PBE gives tetragonal Al2 O6 Sr1 Zr1 (space group P4/mmm) an elastic constant C13 of 106.4 GPa, an elastic constant C33 of 345.9 GPa and an elastic constant C44 of 142.2 GPa.
PBEsol gives hexagonal N1 Ta1 (space group P6_3/mmc) an elastic constant C13 of 189.9 GPa, an elastic constant C33 of 679.3 GPa, an elastic constant C44 of 230.5 GPa, a ν_H of 0.238, a longitudinal sound velocity v_l (polycrystalline) of 6.585 km/s and a transverse acoustic velocity v_T in polycrystalline form of 3.862 km/s.
r²SCAN gives cinnabar-type HgTe an elastic constant C13 of 9.16 GPa, an elastic constant C33 of 36.06 GPa, an elastic constant C44 of 14.91 GPa, a ν_H of 0.214, a longitudinal sound velocity v_l (polycrystalline) of 1.802 km/s and a transverse acoustic velocity v_T in polycrystalline form of 1.087 km/s. Measurements on HgTe (F-43m) find a Poisson's ratio of 0.344 (isotropic average of measured elastic constants) and a longitudinal speed of sound of 2.76 km/s (298 K).
PBEsol predicts that tetragonal As2 Ga4 P1 Sb1 (space group I-42m) has an elastic constant C13 of 48.40 GPa, an elastic constant C33 of 105.8 GPa, an elastic constant C44 of 53.40 GPa, a ν_H of 0.244, a Vickers hardness predicted by an empirical model of 6.313 GPa and a longitudinal sound velocity v_l (polycrystalline) of 4.881 km/s.
PBEsol predicts that tetragonal Al2 Ga1 N4 Sc1 (space group P-42m) has an elastic constant C13 of 151.6 GPa, an elastic constant C33 of 244.0 GPa, an elastic constant C44 of 109.5 GPa, a ν_H of 0.313, a longitudinal sound velocity v_l (polycrystalline) of 8.393 km/s and a transverse acoustic velocity v_T in polycrystalline form of 4.376 km/s.
PBEsol gives trigonal Cd5 Mg1 Se3 Te3 (space group P3m1) an elastic constant C13 of 30.86 GPa, an elastic constant C33 of 71.63 GPa, an elastic constant C44 of 11.65 GPa, a ν_H of 0.358, a longitudinal sound velocity v_l (polycrystalline) of 3.405 km/s and a transverse acoustic velocity v_T in polycrystalline form of 1.599 km/s.
PBE predicts that tetragonal F2 Nb1 Te1 (space group P4/mmm) has an elastic constant C13 of 18.56 GPa, an elastic constant C33 of 235.6 GPa, an elastic constant C44 of 23.06 GPa, a ν_H of 0.316, a longitudinal sound velocity v_l (polycrystalline) of 5.246 km/s and a transverse acoustic velocity v_T in polycrystalline form of 2.721 km/s.
PBE+D3(BJ) gives rhombohedral Bi1 Sc1 Se2 Te1 (space group R3m) an elastic constant C13 of 23.01 GPa, an elastic constant C33 of 63.69 GPa, an elastic constant C44 of 23.78 GPa and a ν_H of 0.245.
PBEsol predicts that tetragonal Al3 As2 Sb1 (space group I-4m2) has an elastic constant C13 of 49.09 GPa, an elastic constant C33 of 95.27 GPa, an elastic constant C44 of 44.60 GPa, a ν_H of 0.272, a Vickers hardness predicted by an empirical model of 5.270 GPa and a longitudinal sound velocity v_l (polycrystalline) of 5.338 km/s.
PBE predicts that tetragonal In1 N2 Y1 (space group I4_1/amd) has an elastic constant C13 of 117.4 GPa, an elastic constant C33 of 280.9 GPa, an elastic constant C44 of 109.4 GPa, a ν_H of 0.255, a longitudinal sound velocity v_l (polycrystalline) of 6.313 km/s and a transverse acoustic velocity v_T in polycrystalline form of 3.620 km/s.
PBE gives calcite-type VBO3 (space group R-3c) an elastic constant C13 of 118.6 GPa, an elastic constant C33 of 230.6 GPa, an elastic constant C44 of 86.31 GPa, a ν_H of 0.286, a longitudinal sound velocity v_l (polycrystalline) of 8.840 km/s and a transverse acoustic velocity v_T in polycrystalline form of 4.841 km/s.
PBEsol gives trigonal Ag2 Br2 I1 Na1 (space group P3m1) an elastic constant C13 of 28.15 GPa, an elastic constant C33 of 42.44 GPa and an elastic constant C44 of 12.23 GPa.
PBE+D3(BJ) gives rhombohedral Mo1 Se1 Te1 (space group R3m) an elastic constant C13 of 19.80 GPa, an elastic constant C33 of 60.99 GPa, an elastic constant C44 of 27.00 GPa and a ν_H of 0.202.
PBE predicts that tetragonal F4 Ga1 K1 (space group I-4m2) has an elastic constant C13 of 8.31 GPa, an elastic constant C33 of 25.47 GPa and an elastic constant C44 of 4.66 GPa.
PBE predicts that SnGeO3 (space group R32) has an elastic constant C13 of 89.69 GPa, an elastic constant C33 of 205.3 GPa and an elastic constant C44 of 15.02 GPa.
PBE+D3(BJ) gives trigonal ordered InSe0.75S0.25 (space group P3m1) an elastic constant C13 of 12.98 GPa, an elastic constant C33 of 35.02 GPa and an elastic constant C44 of 10.47 GPa.
optB88-vdW predicts that tetragonal ordered Zr0.5Ti0.5N (space group P4/mmm) has an elastic constant C13 of 112.6 GPa, an elastic constant C33 of 552.0 GPa, an elastic constant C44 of 132.9 GPa, a ν_H of 0.238, a longitudinal sound velocity v_l (polycrystalline) of 8.689 km/s and a transverse acoustic velocity v_T in polycrystalline form of 5.094 km/s.
PBEsol gives cadmoselite (CdSe) an elastic constant C13 of 38.03 GPa, an elastic constant C33 of 82.38 GPa, an elastic constant C44 of 12.69 GPa, a ν_H of 0.370, a longitudinal sound velocity v_l (polycrystalline) of 3.576 km/s and a transverse acoustic velocity v_T in polycrystalline form of 1.623 km/s. As measured, CdSe (P63mc) has a C13 of 39.4 GPa, a C33 of 83.55 GPa (hexagonal, single crystal, 298 K), a C44 of 13.15 GPa (single crystal, 300 K), a Poisson's ratio of 0.37, a longitudinal speed of sound of 3.63 km/s and a transverse speed of sound of 1.54 km/s (single crystal, 300 K, piezoelectrically active shear mode).
PBE gives trigonal Ir1 O1 Te1 (space group P3m1) an elastic constant C13 of 36.83 GPa, an elastic constant C33 of 54.68 GPa, an elastic constant C44 of 15.21 GPa, a ν_H of 0.424, a longitudinal sound velocity v_l (polycrystalline) of 2.636 km/s and a transverse acoustic velocity v_T in polycrystalline form of 0.955 km/s.
PBEsol gives hexagonal Mo1 N2 Zr1 (space group P-6m2) an elastic constant C13 of 130.9 GPa, an elastic constant C33 of 540.0 GPa, an elastic constant C44 of 81.33 GPa, a ν_H of 0.373, a longitudinal sound velocity v_l (polycrystalline) of 6.961 km/s and a transverse acoustic velocity v_T in polycrystalline form of 3.131 km/s.
r2SCAN+rVV10 gives trigonal ordered ZnSe0.5Te0.5 (space group P3m1) an elastic constant C13 of 32.79 GPa, an elastic constant C33 of 116.4 GPa, an elastic constant C44 of 21.62 GPa, a ν_H of 0.304, a longitudinal sound velocity v_l (polycrystalline) of 4.105 km/s and a transverse acoustic velocity v_T in polycrystalline form of 2.180 km/s.
PBE gives tetragonal Cd1 Li2 Si1 Te4 (space group I-4) an elastic constant C13 of 21.73 GPa, an elastic constant C33 of 35.45 GPa and an elastic constant C44 of 15.54 GPa.
PBE+D3(BJ) predicts that CuSnO2 (space group P4mm) has an elastic constant C13 of 27.32 GPa, an elastic constant C33 of 14.49 GPa, an elastic constant C44 of 3.94 GPa and a ν_H of 0.318.
PBEsol gives InAlO3 (space group R-3c) an elastic constant C13 of 95.45 GPa, an elastic constant C33 of 304.3 GPa, an elastic constant C44 of 93.04 GPa, a ν_H of 0.328, a longitudinal sound velocity v_l (polycrystalline) of 6.865 km/s and a transverse acoustic velocity v_T in polycrystalline form of 3.471 km/s.
LDA predicts that trigonal Be1 Cd2 Se3 (space group P3m1) has an elastic constant C13 of 49.91 GPa, an elastic constant C33 of 131.2 GPa, an elastic constant C44 of 15.21 GPa, a ν_H of 0.369, a longitudinal sound velocity v_l (polycrystalline) of 3.970 km/s and a transverse acoustic velocity v_T in polycrystalline form of 1.808 km/s.
PBE gives rhombohedral Mo1 Si2 Ta1 (space group R-3m) an elastic constant C13 of 154.9 GPa, an elastic constant C33 of 179.8 GPa, an elastic constant C44 of 112.4 GPa, an isotropically averaged Drude plasma energy of 5.029 eV, an intraband plasma frequency ω_p (E ∥ ab) of 5.006 eV and a ħω_p,c of 5.074 eV.
PBE+D3(BJ) predicts that tetragonal Be2 C1 Li2 Se1 (space group P4mm) has an elastic constant C13 of 27.35 GPa, an elastic constant C33 of 165.0 GPa, an elastic constant C44 of 38.83 GPa and a ν_H of 0.233.
revPBE predicts that trigonal Al1 Mo1 N2 (space group P-3m1) has an elastic constant C13 of 122.4 GPa, an elastic constant C33 of 693.9 GPa, an elastic constant C44 of 177.5 GPa, a ν_H of 0.213, a longitudinal sound velocity v_l (polycrystalline) of 9.024 km/s and a transverse acoustic velocity v_T in polycrystalline form of 5.451 km/s.
PBE+D3(BJ) gives trigonal As1 Hf1 I1 (space group P3m1) an elastic constant C13 of 8.95 GPa, an elastic constant C33 of 47.76 GPa and an elastic constant C44 of 14.95 GPa.
PBEsol predicts that Be2RuPt (space group P4/mmm) has an elastic constant C13 of 146.5 GPa, an elastic constant C33 of 414.0 GPa, an elastic constant C44 of 111.5 GPa, a ν_H of 0.292, a longitudinal sound velocity v_l (polycrystalline) of 5.686 km/s and a transverse acoustic velocity v_T in polycrystalline form of 3.080 km/s.
rev-vdW-DF2 gives trigonal S1 Se1 Ti1 (space group P3m1) an elastic constant C13 of 12.17 GPa, an elastic constant C33 of 42.35 GPa and an elastic constant C44 of 14.00 GPa.
r²SCAN gives tetragonal C2 Nb1 Ti1 (space group P4/mmm) an elastic constant C13 of 117.7 GPa, an elastic constant C33 of 651.1 GPa, an elastic constant C44 of 196.7 GPa, a ν_H of 0.202, a longitudinal sound velocity v_l (polycrystalline) of 9.578 km/s and a transverse acoustic velocity v_T in polycrystalline form of 5.855 km/s.